When orthorhombic Ba3 O9 Sn1 Ti2 in Pmm2 (under uniaxial strain of +4.5% in the [010] direction, other dimensions fixed) is calculated with PBEsol, the mean electron effective mass is 0.56 m_e. When tetragonal Bi2 Cd1 Mn1 in P4/nmm is calculated with PBEsol (remark: not the ground state), the volume is 23.9 Å³/atom. We ran PET-OMat-S (machine-learned potential) on tetragonal Co2 Nb1 Ti1 in P4/mmm and found that its lowest optical phonon at the zone centre (negative if imaginary) is 127.2 cm⁻¹. When cubic Ba1 Ca1 O6 Ti1 Zr1 in F-43m is calculated with rigid-ion Morse (force field), the lowest optical phonon at the zone centre (negative if imaginary) is -112.4 cm⁻¹. When trigonal B1 In1 N3 Sc1 in P3m1 is calculated with LDA, the calculated band gap is 1.08 eV. We ran PBE on a sheet of VCl3 and found that its density of states within about 0.2 eV of the Fermi level is 0.978 states/eV per atom, its spin polarisation near the Fermi level is 100 % and its largest spin moment on one atom is 1.682 μB. When ZrTiO4 in P21/m (at 10 GPa) is calculated with PBE, the lattice constant a is 5.222 Å, the lattice constant b is 3.339 Å, the lattice constant c is 7.381 Å, the density is 5.388 g/cm³, the mean distance to the nearest neighbour is 1.976 Å and the shortest distance from O to its first shell of neighbours is 1.945 Å. Experimentally, ZrTiO4 (orthorhombic, Pbcn) at ambient pressure has a density of 5.15 g/cm³ (theoretical density from unit cell). We ran PET-MAD-S 1.6 (machine-learned potential) on anhydrite (CaSO4) in Cmcm (-3% biaxial strain in the (010) plane) and found that its volume is 12.1 Å³/atom. In experiments on unstrained CaSO4 (Cmcm), the volume is 12.63 Å³/atom (diffraction). We ran PBEsol on orthorhombic Co1 Fe1 Ni1 in Imm2 (under uniaxial strain of +2% in the [100] direction, other dimensions fixed) and found that its density of states within about 0.2 eV of the Fermi level is 1.166 states/eV per atom, its mean Fermi velocity is 2.391 10⁵ m/s, its spin polarisation near the Fermi level is -71.74 %, its largest spin moment on one atom is 2.531 μB, its energy relative to the unstrained cell is 4.442 meV/atom and its uniaxial stress, positive in tension is 6.821 GPa. We ran PBE on a sheet of MoReSe4 (+2.25% uniaxial strain along a shortest lattice vector, other dimensions held) and found that its work function is 4.24 eV. When trigonal Br1 Sb1 Ta1 in P3m1 (keeping the TaSbI lattice) is calculated with PBE+D3(BJ), the mean distance to the nearest neighbour is 2.738 Å and the mean distance from the Br site to its 3 nearest neighbours is 2.704 Å. When monoclinic As3 Au1 B3 in Pm is calculated with PBE, the density is 5.774 g/cm³, the mean distance to the nearest neighbour is 1.905 Å, the lattice constant a is 5.995 Å, the lattice constant b is 4.142 Å, the lattice constant c is 6.048 Å and the β of the conventional cell is 119.6 °. We ran PBE+U on cubic Co3 Cs4 F12 Mg1 in Im-3m and found that its lattice constant a is 8.541 Å. We ran LDA on Mo4S7Se in P3m1 and found that its hole mass (harmonic mean over directions) is 0.889 m_e. When trigonal LaLuO₃ (lanthanum lutetium oxide) in P3m1 ((0001) in-plane biaxial strain of -1.6%) is calculated with LDA, the volume is 13.7 Å³/atom. When cubic LaCl₃ (lanthanum(III) chloride) in Fm-3m is calculated with r²SCAN, the density is 4.538 g/cm³, the mean distance to the nearest neighbour is 3.078 Å, the lattice constant a is 7.107 Å and the mean distance from the Cl site to its 8 nearest neighbours is 3.078 Å. As measured, LaCl3 (P63/m) has a density of 3.84 g/cm³ (anhydrous, given as relative density). We ran GW (G₀W₀@PBE) on trigonal C2 K2 Pt1 in P-3m1 ((11-20) in-plane biaxial strain of +4.5%) and found that its calculated band gap is 1.86 eV. We ran PBE on orthorhombic Mo1 N3 Ti2 in Immm and found that its formation energy is -1.23 eV/atom. When rhombohedral As2 Ga5 P3 in R3m is calculated with GFN1-xTB (tight binding), the bulk modulus is 64 GPa. When orthorhombic Co1 Mn1 Ni6 in Pmm2 is calculated with LDA, the calculated band gap is 0.00 eV. We ran r²SCAN on orthorhombic B4 Mn1 Ta1 in Pmmm and found that its density of states within about 0.4 eV of the Fermi level is 0.298 states/eV per atom and its largest spin moment on one atom is 3.154 μB. When Ge3Hf3N8 in Pm is calculated with PBEsol, the mean distance from the Hf site to its 4 nearest neighbours is 2.038 Å. We ran LDA on a 2D sheet of GeSb₂Te₄ (GST-124) (remark: doubtful) and found that its ionization energy is 5.22 eV. We ran PBE+D3(BJ) on hexagonal CsMgBr₃ (cesium magnesium tribromide) in P6₃/mmc and found that its volume is 32.4 Å³/atom.